Calculated properties

We ran r2SCAN on Na2Ra in Fd-3m (remark: the magnetic order is undecided) and found that its maximum atomic magnetic moment μ_max is 0.16 Bohr magnetons, its saturation magnetization is 0.00 T and its abs((N_↑ − N_↓)/(N_↑ + N_↓)) at EF is 0.0 %.
When TiTa2 in P-3m1, no. 164 is calculated with r2SCAN (remark: the magnetic order is undecided), the maximum atomic magnetic moment μ_max is 0.41 Bohr magnetons, the saturation magnetization is 0.00 T, the abs((N_↑ − N_↓)/(N_↑ + N_↓)) at EF is 0.0 % and the energy gain of the FM state over the most stable alternative spin configuration is -3.9 meV per magnetic atom.
We ran r2SCAN on Co3SiP5 in Pmn21, no. 31 (remark: the magnetic order is undecided) and found that its maximum atomic magnetic moment μ_max is 0.50 Bohr magnetons, its saturation magnetization is 0.00 T, its abs((N_↑ − N_↓)/(N_↑ + N_↓)) at EF is 0.0 % and its energy gain of the FM state over the most stable alternative spin configuration is -3 meV per magnetic atom.
When NiIrH6 in P-1, no. 2 is calculated with r2SCAN, the maximum atomic magnetic moment μ_max is 0.36 Bohr magnetons, the saturation magnetization is 0.02 T, the abs((N_↑ − N_↓)/(N_↑ + N_↓)) at EF is 3 % and the energy gain of the FM state over the most stable alternative spin configuration is -339 meV per magnetic atom.
When K2Ir4BP3 in P4mm, no. 99 is calculated with r2SCAN, the maximum atomic magnetic moment μ_max is 0.09 Bohr magnetons, the saturation magnetization is 0.04 T and the abs((N_↑ − N_↓)/(N_↑ + N_↓)) at EF is 11 %.
We ran HSE06+D3 on CoSe2Cl2 in P2/m, no. 10 and found that its maximum atomic magnetic moment μ_max is 0.06 Bohr magnetons and its saturation magnetization is 0.03 T.
When RbRa4BaAg2 in P4/mmm, no. 123 is calculated with r²SCAN+rVV10, the maximum atomic magnetic moment μ_max is 0.09 Bohr magnetons, the saturation magnetization is 0.01 T and the abs((N_↑ − N_↓)/(N_↑ + N_↓)) at EF is 13 %.
When KTa3S6 in P-62m is calculated with r²SCAN+rVV10, the maximum atomic magnetic moment μ_max is 0.08 Bohr magnetons, the saturation magnetization is 0.03 T and the abs((N_↑ − N_↓)/(N_↑ + N_↓)) at EF is 21 %.
When half-Heusler TiRuSb in F-43m is calculated with r²SCAN+rVV10, the maximum atomic magnetic moment μ_max is 0.53 Bohr magnetons, the saturation magnetization is 0.17 T, the abs((N_↑ − N_↓)/(N_↑ + N_↓)) at EF is 45 % and the energy gain of the FM state over the most stable alternative spin configuration is 13.4 meV per magnetic atom.
When GdSbO2Br2 in P4mm, no. 99 is calculated with r²SCAN+rVV10, the maximum atomic magnetic moment μ_max is 6.86 Bohr magnetons, the saturation magnetization is 0.00 T and the energy gain of the FM state over the most stable alternative spin configuration is -2 meV per magnetic atom.
We ran r²SCAN+rVV10 on niobium(IV) telluride in R-3m, no. 166 (remark: the magnetic order is undecided) and found that its maximum atomic magnetic moment μ_max is 0.22 Bohr magnetons, its saturation magnetization is 0.00 T, its abs((N_↑ − N_↓)/(N_↑ + N_↓)) at EF is 0.0 % and its energy gain of the FM state over the most stable alternative spin configuration is -1 meV per magnetic atom.
We ran HSE06+D3 on TiSCl in Pmmn, no. 59 and found that its maximum atomic magnetic moment μ_max is 0.75 Bohr magnetons and its saturation magnetization is 0.00 T.
We ran r2SCAN on YFe2Al10 in Cmcm, no. 63 and found that its maximum atomic magnetic moment μ_max is 0.85 Bohr magnetons, its saturation magnetization is 0.00 T, its abs((N_↑ − N_↓)/(N_↑ + N_↓)) at EF is 0.0 % and its energy gain of the FM state over the most stable alternative spin configuration is -6 meV per magnetic atom.
When Ba2NpS6 in I-4m2, no. 119 is calculated with r2SCAN (remark: the magnetic order is undecided), the maximum atomic magnetic moment μ_max is 2.94 Bohr magnetons, the saturation magnetization is 0.15 T and the energy gain of the FM state over the most stable alternative spin configuration is 0.0 meV per magnetic atom.
We ran r2SCAN on LaCd in Pmma, no. 51 (remark: the magnetic order is undecided) and found that its maximum atomic magnetic moment μ_max is 0.14 Bohr magnetons, its saturation magnetization is 0.06 T, its abs((N_↑ − N_↓)/(N_↑ + N_↓)) at EF is 35 % and its energy gain of the FM state over the most stable alternative spin configuration is 3 meV per magnetic atom.
When Dy2CoAs2 in P63/mmc, no. 194 is calculated with r2SCAN (remark: 4f moments left out), the maximum atomic magnetic moment μ_max is 1.31 Bohr magnetons, the saturation magnetization is 0.00 T, the abs((N_↑ − N_↓)/(N_↑ + N_↓)) at EF is 0.0 % and the energy gain of the FM state over the most stable alternative spin configuration is -61 meV per magnetic atom.
We ran r2SCAN on TlNp2S6 in Immm and found that its maximum atomic magnetic moment μ_max is 3.31 Bohr magnetons, its saturation magnetization is 0.00 T, its abs((N_↑ − N_↓)/(N_↑ + N_↓)) at EF is 0.0 % and its energy gain of the FM state over the most stable alternative spin configuration is -91 meV per magnetic atom.
When SrMn2Sb2 in P-3m1, no. 164 is calculated with r2SCAN, the maximum atomic magnetic moment μ_max is 4.26 Bohr magnetons, the saturation magnetization is 0.00 T and the energy gain of the FM state over the most stable alternative spin configuration is -220 meV per magnetic atom.
When W4CrSiB2 in I4/mcm is calculated with r2SCAN, the maximum atomic magnetic moment μ_max is 1.53 Bohr magnetons, the saturation magnetization is 0.00 T, the abs((N_↑ − N_↓)/(N_↑ + N_↓)) at EF is 0.0 % and the energy gain of the FM state over the most stable alternative spin configuration is -51 meV per magnetic atom.
When ZrTc2Ga in Fm-3m is calculated with r2SCAN (remark: the magnetic order is undecided), the maximum atomic magnetic moment μ_max is 0.81 Bohr magnetons and the abs((N_↑ − N_↓)/(N_↑ + N_↓)) at EF is 10 %.
We ran r2SCAN on VCrH4 in P4/mmm, no. 123 and found that its maximum atomic magnetic moment μ_max is 2.15 Bohr magnetons, its saturation magnetization is 0.00 T and its abs((N_↑ − N_↓)/(N_↑ + N_↓)) at EF is 0.0 %.
When Cr3Al2Si4 in C2, no. 5 is calculated with r2SCAN, the maximum atomic magnetic moment μ_max is 1.07 Bohr magnetons, the saturation magnetization is 0.21 T, the abs((N_↑ − N_↓)/(N_↑ + N_↓)) at EF is 100 % and the energy gain of the FM state over the most stable alternative spin configuration is 10 meV per magnetic atom.
We ran PBEsol on Ca3Cu2FeN4 in P-4m2, no. 115 and found that its maximum atomic magnetic moment μ_max is 1.36 Bohr magnetons, its saturation magnetization is 0.00 T, its abs((N_↑ − N_↓)/(N_↑ + N_↓)) at EF is 0.0 % and its energy gain of the FM state over the most stable alternative spin configuration is -92 meV per magnetic atom.
In the lab, Fe2MnSi (Fm-3m) shows a saturation moment per atom of 0.575 μB (saturation magnetization). When Fe2MnSi in Fm-3m, no. 225 is calculated with r2SCAN, the maximum atomic magnetic moment μ_max is 2.76 Bohr magnetons, the saturation magnetization is 0.00 T, the abs((N_↑ − N_↓)/(N_↑ + N_↓)) at EF is 0.0 % and the energy gain of the FM state over the most stable alternative spin configuration is -49.6 meV per magnetic atom.
When Ca3CCl in P3m1 is calculated with r2SCAN (remark: the magnetic order is undecided), the maximum atomic magnetic moment μ_max is 0.63 Bohr magnetons and the abs((N_↑ − N_↓)/(N_↑ + N_↓)) at EF is 55 %.
When ThCuSi in P63/mmc, no. 194 is calculated with r2SCAN, the maximum atomic magnetic moment μ_max is 0.15 Bohr magnetons, the saturation magnetization is 0.09 T, the abs((N_↑ − N_↓)/(N_↑ + N_↓)) at EF is 51 % and the energy gain of the FM state over the most stable alternative spin configuration is 10 meV per magnetic atom.
When MnPdCuSn in R-3m, no. 166 is calculated with r2SCAN, the maximum atomic magnetic moment μ_max is 4.17 Bohr magnetons, the saturation magnetization is 0.80 T, the abs((N_↑ − N_↓)/(N_↑ + N_↓)) at EF is 9 % and the energy gain of the FM state over the most stable alternative spin configuration is 16 meV per magnetic atom.
We ran r2SCAN on Ti3PtBe3Si2 in P-62m and found that its maximum atomic magnetic moment μ_max is 0.24 Bohr magnetons, its saturation magnetization is 0.09 T, its abs((N_↑ − N_↓)/(N_↑ + N_↓)) at EF is 6 % and its energy gain of the FM state over the most stable alternative spin configuration is 7 meV per magnetic atom.
We ran r²SCAN+rVV10 on Fe3Rh2Ga in P-3m1, no. 164 and found that its maximum atomic magnetic moment μ_max is 3.18 Bohr magnetons, its saturation magnetization is 1.46 T, its abs((N_↑ − N_↓)/(N_↑ + N_↓)) at EF is 36 % and its energy gain of the FM state over the most stable alternative spin configuration is 49 meV per magnetic atom.
When Fe3ZnC in R-3m, no. 166 is calculated with r2SCAN, the maximum atomic magnetic moment μ_max is 2.42 Bohr magnetons, the saturation magnetization is 0.00 T, the abs((N_↑ − N_↓)/(N_↑ + N_↓)) at EF is 0.0 % and the energy gain of the FM state over the most stable alternative spin configuration is -96 meV per magnetic atom.
When Li2UF6 in P31m, no. 157 is calculated with r²SCAN+U, the maximum atomic magnetic moment μ_max is 1.68 Bohr magnetons, the saturation magnetization is 0.00 T and the energy gain of the FM state over the most stable alternative spin configuration is -1 meV per magnetic atom.
We ran r2SCAN on UCoNi2B2 in Cmmm, no. 65 and found that its maximum atomic magnetic moment μ_max is 1.98 Bohr magnetons, its saturation magnetization is 0.68 T, its abs((N_↑ − N_↓)/(N_↑ + N_↓)) at EF is 48 % and its energy gain of the FM state over the most stable alternative spin configuration is 31.1 meV per magnetic atom.